Simulation summary

AlHfSc (P4/nmm, tetragonal) by r2SCAN+rVV10 → volume 21.8 Å³ per atom
Mn2Co4In3Ga3 (I4/mmm) by PBEsol+DMFT → theoretical energy gap 0.00 eV
PbIn2GeI4Br2 (Cm, monoclinic) by r2SCAN meta-GGA → mean Ge NN distance 2.778 Å, mean Pb NN distance 2.904 Å
Ni3PdCo2As3 (Amm2, orthorhombic) by GGA-PBEsol → near-Fermi-level density of states (DOS, window half-width ≈ 0.4 eV) 0.478 states/eV per atom, Hill shear modulus 55.23 GPa, E_Hill 151.5 GPa, frequency of the highest optical mode at Γ in the computed cell 317.0 cm-1, alloy formation enthalpy from the P-62m parent compounds CoNiAs and PdNiAs -4.969 meV per atom, isotropic Poisson ratio (VRH) 0.372
Sn4Ni (I4/mmm, tetragonal), biaxially strained by +1.2% in the (001) plane by HSE06 hybrid DFT → volume 24.1 Å³ per atom
Sn3Si5 (R3m), at 4 GPa by BLYP → volume 25.8 Å³ per atom
MgGaAlSeSTe2 (P1) by r2SCAN meta-GGA → volume 28.3 Å³ per atom
HfZrMo3Cr (R3m) by r2SCAN meta-GGA → near-Fermi-level density of states (DOS, window half-width ≈ 0.4 eV) 0.608 states/eV per atom, frequency of the highest optical mode at Γ in the computed cell 332.0 cm-1, alloy formation enthalpy from the R-3m parent compounds Hf2Mo3Cr and Zr2Mo3Cr 0.007 meV per atom
ordered GeS0.4Se0.6 (R-3m, rhombohedral) by r2SCAN meta-GGA → E_f -0.14 eV atom⁻¹
lithium indium disulfide (LiInS2) (R-3m, rhombohedral) by r2SCAN meta-GGA → volume 18.7 Å³ per atom [measured: LiInS2 (Pna21): volume 22.43 Å³/atom (diffraction)]
Zn7MgS2O6 (P3m1, trigonal) by SevenNet-l3i5 (machine-learned potential) → elastic stiffness coefficient c44 32.51 GPa, frequency of the highest optical mode at Γ in the computed cell 486.8 cm-1, alloy formation enthalpy from the P3m1 parent compounds MgZn7O8 and MgZn7S8 52.59 meV per atom, isotropic Poisson ratio (VRH) 0.354, polycrystalline longitudinal elastic wave velocity vl 5.575 km s⁻¹, speed of sound (shear waves, polycrystal) 2.651 km s⁻¹
beta-silver tetraiodocadmate (I-42m, tetragonal), biaxially strained by -1.2% in the (100) plane by r2SCAN meta-GGA → energy difference ΔE with respect to the unstrained lattice 0.528 meV per atom, ⟨σ∥⟩ (tension positive) -0.187 GPa